First-principles data

With PET-OMat-S (machine-learned potential), we obtain for trigonal vanadium gallium antimonide (VGaSb) (P3$_{1}$12, #151) a volume per atom of 17.2 Å^3/atom.
With rVV10, we obtain for trigonal yttrium bromide (YBr) (P-3m1, #164) a volume per atom of 30.7 Å^3/atom.
When K2SiO3 (P21/c) is measured, the volume is 16.80 Å³/atom (diffraction). Calculations on orthorhombic K$_{2}$SiO$_{3}$ (Cmcm, #63) with SevenNet-0+D3(BJ) (machine-learned potential) yield a volume per atom of 14.0 Å^3/atom.
Calculations on orthorhombic SnGeSi$_{14}$ (Amm2, #38) with GGA-PBE yield a volume per atom of 21.5 Å^3/atom.
Calculations on monoclinic HfTiAs$_{2}$Br$_{2}$ (Pm, #6) with MACE-MPA-0+D3(BJ) (machine-learned potential) yield a volume per atom of 24.7 Å^3/atom.
With SevenNet-l3i5 (machine-learned potential), we obtain for rhombohedral zirconium vanadium tungsten carbide (ZrVWC$_{2}$) (R3m, #160) a volume per atom of 12.5 Å^3/atom.
Experimentally, La (Fm-3m) has a volume of 37.03 Å³/atom (diffraction). Calculations on hcp La (P63/mmc) with DFT-LDA yield a volume per atom of 32.7 Å^3/atom.
Calculations on tetragonal lead zirconium niobium oxide (Pb$_{2}$ZrNbO$_{6}$) (P4/m, #83) with GGA-PBEsol yield a volume per atom of 13.5 Å^3/atom.
With GFN1-xTB (tight binding), we obtain for monoclinic HfSi$_{2}$N$_{4}$ (Pm, #6) a volume per atom of 12.9 Å^3/atom.
With PET-OMat-S (machine-learned potential), we obtain for CsCl-type CoAl a volume per atom of 11.6 Å^3/atom.
Calculations on orthorhombic GeSiO$_{4}$ (C222$_{1}$, #20) with GGA-PBEsol yield a volume per atom of 14.6 Å^3/atom.
Calculations on In2AlGaS6 (P1) with r²SCAN yield a volume per atom of 24.6 Å^3/atom.